Q: What does WC give for ordered BiIn0.5Ga0.5O3 in P-6m2 (P = 1.5 GPa)?
A: The harmonic mean of the directional hole effective masses is 1.338 mₑ.

Q: What does HSE06 hybrid DFT give for Al2O3 in R3m?
A: The calculated lowest direct bandgap is 6.041 eV.
When Al2O3 (hR10, R-3c) is measured, the band gap is 8.7 eV (ceramic, >99% purity).

Q: What does DFT (PBEsol) give for β-Mg3As2 in P-3m1 (+2% biaxial strain in the (10-10) plane)?
A: The harmonic mean of the directional hole effective masses is 0.161 mₑ, the strain energy is 4.325 meV per atom and the average in-plane stress (tensile positive) is 1.624 GPa.

Q: What does RPBE give for a two-dimensional (2D) nanosheet of ordered MoS0.5Se1.5 (+1% uniaxial strain along the shortest lattice vector) (remark: doubtful)?
A: The ionization potential (IP) is 5.23 eV.

Task: estimate the PET-OMat-S (machine-learned potential) result for SbTe4 in P4/mcc ((001)-plane biaxial strain: -2.25%).
Answer: volume per atom 32.9 A^3/atom

Task: estimate the r2SCAN meta-GGA result for rubidium iron oxide (RbFe11O17) in R3m.
Answer: maximum local spin moment 4.090 μB

Task: estimate the DFT-LDA result for α-MoO3 in Pnma (+1.8% shear strain between [010] and [100]).
Answer: harmonic mean of the directional hole effective masses 1.592 mₑ, strain energy 0.532 meV per atom and tangential stress 0.802 GPa

Q: What does DFT (PBE) give for Fe2Co3Pt3 intermetallic in Pmmm?
A: The magnetization M is 1.52 Bohr magnetons per atom.

Q: What does SevenNet-0 (machine-learned potential) give for ordered Zr0.25Hf0.75O2 in P2/m?
A: The E_form is -3.51 eV/atom.

Q: What does DFT (PBE) give for Sm3Co2Sn7 in Cmmm?
A: The volume per atom is 23.9 A^3/atom.

Task: estimate the DFT-LDA result for antifluorite Na2Se ((110)-plane biaxial strain: -1%) (remark: doubtful).
Answer: harmonic mean of the directional hole effective masses 0.696 mₑ

Q: What does DFT (PBE) give for CaAu3 in I4/mmm (remark: doubtful: it includes the strain energy of another functional's geometry)?
A: The E_form is -0.54 eV/atom.

Q: What does HSE06 hybrid DFT give for rubidium potassium aluminum fluoride (Rb2KAlF6) in Fm-3m?
A: The calculated lowest direct bandgap is 8.883 eV.

Q: What does r2SCAN meta-GGA give for InGa2As2Sb in I-4m2 (strained +3.6% in shear between [110] and [001])?
A: The strain energy is 4.864 meV per atom and the tangential stress is 1.618 GPa.

Task: estimate the HSE06@PBE result for indium gallium aluminum nitride (In2Ga3AlN6) in Pm ((001)-plane biaxial strain: -1.5%).
Answer: calculated band gap 1.60 eV

Task: estimate the PET-OMAD-S (machine-learned potential) result for hexagonal PtSn (remark: without LO-TO splitting).
Answer: highest Γ-point phonon frequency 187 cm⁻¹

Task: estimate the rSCAN result for GeGa2Te4 in R-3m (P = 3 GPa).
Answer: density of states N(E) averaged over approximately E_F ± 0.2 eV 0.432 states/eV per atom

Task: estimate the DFT (PBEsol) result for ordered Hf0.5Zr0.5N in P-6m2 ((0001)-plane biaxial strain: -2%).
Answer: density of states N(E) averaged over approximately E_F ± 0.2 eV 0.276 states/eV per atom, strain energy 18.43 meV per atom and average in-plane stress (tensile positive) -12.91 GPa

Q: What does PBE+D3(BJ) give for ordered In0.5Ga0.5S in P-3m1 ((0001)-plane biaxial strain: -1.5%)?
A: The calculated lowest direct bandgap is 1.318 eV.

Q: What does DFT (PBEsol) give for manganese iron oxide (MnFeO3) in R3c (P = 12 GPa)?
A: The magnetization M is 0.60 Bohr magnetons per atom.

Task: estimate the MACE-MPA-0 (machine-learned potential) result for ZrGe3O8 in P2/m.
Answer: min. optical phonon freq. at Γ (imag. as negative) 124.6 cm⁻¹

Task: estimate the PET-OMat-S (machine-learned potential) result for Cu2AgAl2 intermetallic in R-3m.
Answer: elastic tensor component C44 41.18 GPa, Hill-averaged Poisson ratio 0.347, v_L (polycrystal) 4.940 km/s, S-wave velocity of the polycrystalline material 2.390 km/s and θ_D^el 327.6 K

Q: What does rSCAN give for Ge2Bi2Te5 in R3m (+2.25% biaxial strain in the (0001) plane, other dimensions held)?
A: The electron band mass is 1.25 mₑ.

Task: estimate the DFT (PBEsol) result for NiReS4 in P2/m.
Answer: mean distance d_avg of the 6 nearest atoms from the Ni site 2.312 Å

Task: estimate the PET-OMat-S (machine-learned potential) result for BaSnO3 in Pm-3m (on the lattice of SrSnO3) (remark: without LO-TO splitting).
Answer: highest Γ-point phonon frequency 645 cm⁻¹
As measured, BaSnO3 (cubic perovskite, Pm-3m) has a highest zone-centre phonon of 723 cm⁻¹ (single crystal, LO3 mode, flux-grown, far-IR spectroscopy).

Task: estimate the DFT (PBEsol) result for Ge5Si9 in R3m (remark: doubtful).
Answer: orientationally averaged electronic relative permittivity ε_r,∞ 14.55 and long-wavelength refractive index n_∞ averaged over polarisation directions 3.814

Q: What does HSE06 hybrid DFT give for ordered Hf0.25Zr0.25Ti0.5O2 in Pmm2?
A: The calculated band gap is 3.59 eV.

Q: What does PBE+D3(BJ) give for γ-InSe in R3m?
A: The E_form is -0.48 eV/atom.
Experiment gives InSe (R3m) a formation enthalpy of -118 kJ/mol, or -0.6115 eV/atom (rhombohedral, 298 K).

Task: estimate the r2SCAN meta-GGA result for ordered AgGaSe0.5Te1.5 in Pmm2 (P = 4.5 GPa).
Answer: volume per atom 22.3 A^3/atom

Task: estimate the DFT (PBE) result for Cu3In5 intermetallic in Pm ((001)-plane biaxial strain: -0.5%).
Answer: density of states N(E) averaged over approximately E_F ± 0.2 eV 0.344 states/eV per atom

Q: What does DFT-LDA give for manganese oxide (MnO) in P4_2/mmc (remark: not the ground state; without LO-TO splitting)?
A: The highest Γ-point phonon frequency is 645 cm⁻¹.
In experiments on MnO (rhombohedrally distorted rock salt, type-II antiferromagnetic, Fm-3m), the highest zone-centre phonon is 293.6 cm⁻¹ (single crystal, 4.3 K, inelastic neutron scattering).

Task: estimate the r2SCAN+D3(BJ) result for fluorite-type SrCl2 in Fm-3m.
Answer: orientationally averaged electronic relative permittivity ε_r,∞ 2.790, long-wavelength refractive index n_∞ averaged over polarisation directions 1.670 and extraordinary minus ordinary refractive index 0.000
In experiments on it, the electronic permittivity is 2.72 (fluorite) and the refractive index is 1.6.